DFT results

r²SCAN run on AlGaBN3 in No. 156 finished: lattice constant a = 2.969 Å, c-axis lattice parameter = 7.288 Å, ρ = 4.465 g/cm3, average nearest-neighbor distance ⟨d_NN⟩ = 1.733 Å, shortest B–neighbor distance in the first coordination shell = 1.512 Å, d_max from B to its first coordination shell = 1.512 Å
GGA-PBE run on Ba2NiVO6 in P4/mmm finished: E_f = -2.12 eV atom⁻¹
r²SCAN run on ordered Ga0.875Al0.125N in No. 8 finished: ρ = 5.785 g/cm3, average nearest-neighbor distance ⟨d_NN⟩ = 1.927 Å, lattice constant a = 10.32 Å, lattice parameter b = 6.346 Å, c-axis lattice parameter = 7.539 Å, β angle of the conventional unit cell = 133.2 deg
GGA-PBE run on B3 MgO finished: V/N = 12.4 Å³/atom; vs lab value: MgO (Fm-3m): volume = 9.34 Å³/atom (diffraction)